Calculated properties

1. double perovskite Sr$_{2}$ZnWO$_{6}$ (P2$_{1}$/c): HSE06@PBE calculated direct band gap 5.141 eV
2. BaFe$_{2}$Al$_{9}$ (P6/mmm): MS2 (remark: doubtful) DOS near E$_{F}$ (about ±0.4 eV) 0.509 states/eV per atom
3. SnSi$_{4}$Ge$_{5}$ (I$\bar{4}$), +1% [001] uniaxial strain: GFN1-xTB (tight binding) volume 23.9 Å³ per atom
4. HgS (P6$_{3}$mc): PBEsol a 4.165 Å, unit-cell parameter c 13.60 Å, ρ 7.565 g/cc, average nearest-neighbor distance 2.549 Å, distance from sulfur to the closest atom in its first coordination shell 2.549 Å, longest S bond length in the first coordination shell 2.556 Å [observed: HgS (cinnabar (α, hexagonal), P3121): density = 8.18 g/cm³]
5. AuAlAsI (R3m), +0.8% (0001) biaxial strain: HSE06@PBE calculated direct band gap 1.651 eV
6. TaSbO5 (Cmmm): PBEsol volume 18.5 Å³ per atom
7. CrN (I4/mmm), at 5 GPa: PBEsol maximum atom-resolved spin moment 2.076 μ_B [observed: CrN (NaCl type) at ambient pressure: ordered moment = 2.4 μB (for Cr, low temperature, neutron diffraction)]
8. InFe3O6 (R3): PBEsol ΔH$_{f}$ -1.31 eV per atom
9. TaVSe$_{5}$ (Pm), at 4 GPa: SCAN DOS near E$_{F}$ (about ±0.2 eV) 0.578 states/eV per atom, spin polarization near the Fermi level 34.12 %, maximum atom-resolved spin moment 1.227 μ_B
10. Cr3Si (Fm-3m), +3% biaxial strain in the (110) plane: PBE (remark: doubtful) magnetic moment per atom 0.50 Bohr magnetons per atom
11. NiAg$_{11}$Sn$_{3}$Sb (Pm), -1% (100) biaxial strain: r2SCAN calculated bandgap energy 0.00 eV
12. Ba2HfMnO6 (P4/mmm): PBE (remark: not the ground state) density of states at the Fermi level 0.124 states/eV per atom, spin polarization near the Fermi level 99.99 %, maximum atom-resolved spin moment 2.465 μ_B
13. Ta$_{2}$Be (I4/mcm), with the lattice vectors of Ta$_{2}$Ni: PBEsol ρλ figure of merit for c-axis transport 7.983 10⁻¹⁶ Ω m²
14. Ta3NbN4 (C2/c): PBEsol DOS near E$_{F}$ (about ±0.4 eV) 0.172 states/eV per atom, relative energy vs. Imm2 ordering -0.685 meV per atom
15. CsAuCuCl$_{3}$ (Ama2), -1.6% [100] uniaxial strain: PBE volume 31.7 Å³ per atom
16. YScGaN$_{3}$ (P3m1), -2% (0001) biaxial strain: HSE06 calculated bandgap energy 1.83 eV
17. Ga$_{2}$CS (R3m), -1% [0001] uniaxial strain: PBEsol a 3.509 Å, unit-cell parameter c 18.17 Å, ρ 4.718 g/cc, average nearest-neighbor distance 2.083 Å, distance from carbon to the closest atom in its first coordination shell 1.964 Å, longest C bond length in the first coordination shell 2.055 Å
18. ScGaAl$_{2}$O$_{6}$ (Cm): PBEsol ρ 4.440 g/cc, average nearest-neighbor distance 1.886 Å, a 10.86 Å, cell length b 2.957 Å, unit-cell parameter c 6.404 Å, ∠(a, c) of the conventional cell 105.8 °
19. CoNiC2 (Amm2): PBE ΔH$_{f}$ 0.59 eV per atom
20. MgZn$_{4}$S$_{5}$ (R3m), -3% (0001) biaxial strain: PBEsol volume 19.1 Å³ per atom
21. Sn$_{2}$GeSi (R3m): PBE ΔH$_{f}$ 0.07 eV per atom
22. HfSi5C6 (P3m1): PBE+rVV10L average electron effective mass 0.92 mₑ
23. Zn$_{3}$InGaO$_{6}$ (R3m), +3.6% (0001) biaxial strain: PBEsol calculated bandgap energy 0.95 eV [observed: Zn3InGaO6 (amorphous): optical gap = 2.95 eV (298 K, nominal target composition, film Zn content differs, Tauc plot)]
24. MgNiB (P6222): PBE a 5.044 Å, unit-cell parameter c 9.244 Å
25. InTe (P63/mmc): HSE06@PBE calculated direct band gap 0.843 eV [observed: InTe (P63/mmc): band gap = 1.8 eV (film, 2 layers, scanning tunnelling spectroscopy)]
26. Bi$_{2}$FeAlO$_{6}$ (R3), +1% (0001) biaxial strain: PBEsol (remark: not the ground state) volume 12.0 Å³ per atom
27. Zr$_{2}$TiSiO$_{8}$ (Cmmm), -1% [100] uniaxial strain: PBE longest Si bond length in the first coordination shell 1.862 Å, mean ε$_{trans}$ 0.216 %
28. cubic antiperovskite Li$_{3}$OCl: PBE calculated bandgap energy 4.89 eV
29. MgO (P4/mmm): rev-vdW-DF2 calculated bandgap energy 1.82 eV [observed: MgO (Fm-3m): band gap = 7.7 eV (approximate)]
30. Zr$_{2}$Se$_{3}$S, two-dimensional crystal, biaxially strained in plane by -1.5%: PBE (remark: doubtful: the gap is so narrow that the bands may be inverted) average electron effective mass 0.32 mₑ
31. LaVO$_{3}$ (R$\bar{3}$c), shear strain of +1.5% between the [11$\bar{2}$0] and [1$\bar{1}$00] directions: AM05 magnetic moment per atom 0.40 Bohr magnetons per atom
32. α-Mg: PBEsol volume 22.5 Å³ per atom [observed: volume = 23.79 Å³/atom (diffraction)]